Computed values

Ba2AgSbO6 (space group I4/m), uniaxial ε_[001] = +2.4%, ε⊥ = 0
functional: SCAN0
theoretical lowest direct band-gap energy E_dir: 3.150 eV

RuB (space group P-6m2), +0.8% uniaxial strain along [11-20]
functional: HSE06
theoretical bandgap energy: 0.0 eV

VAu4 (space group C2/m), -1.6% biaxial strain in the (001) plane
functional: PBEsol
mean density of states in a window of roughly ±0.4 eV centred on EF: 0.757 states/eV per atom
max. atomic spin moment ms: 1.982 Bohr magnetons
strain energy: 5.002 meV/atom
average in-plane stress (σxx + σyy)/2 (tensile > 0): -3.097 GPa
observed: unstrained VAu4 (I4/m): ordered moment = 1 μB (for V, pulsed-field magnetization)

C14H12F4I2N2 (space group P2_1/c)
functional: LDA
electron band mass: 1.80 m_0

Ir5Mn (space group Pm), 4 GPa
functional: PBEsol
volume per atom: 14 Å³ per atom

C12H12S4 (space group P21/c), at 8 GPa
functional: SevenNet-0+D3(BJ) (machine-learned potential)
volume per atom: 8 Å³ per atom
observed: C12H12S4 (P21/c) at ambient pressure: volume = 10.66 Å³/atom (296 K, diffraction)

CsCuCoS2 (space group I-4m2), +3% [001] uniaxial strain
functional: PBEsol
magnetic moment: 0.5 μB/atom

triuranium octaoxide (space group Cmmm), biaxial ε∥ = +1.5%, (010) plane
functional: PBEsol+U
max. atomic spin moment ms: 1.061 Bohr magnetons

TaW2C2 (space group R-3m)
functional: LDA
remark: doubtful: it includes the strain energy of another functional's geometry
enthalpy of formation: -0.3 eV atom⁻¹

Ta7Pd (space group Pm-3)
functional: OFR2
mean density of states in a window of roughly ±0.2 eV centred on EF: 1.121 states/eV per atom

SrTaNO2 (space group Ima2)
functional: SevenNet-l3i5 (machine-learned potential)
volume per atom: 13 Å³ per atom

Sn3PbO8 (space group Pm), biaxial ε∥ = +1%, (001) plane
functional: PBEsol
photon energy at which the absorption coefficient reaches 10 μm⁻¹: 2.327 eV
power reflection coefficient at 589 nm: 19.88 %
index of refraction at 589 nm: 2.542
extinction coefficient at 589 nm: 0.381
index of refraction at 193 nm: 2.175
extinction coefficient at 193 nm: 0.547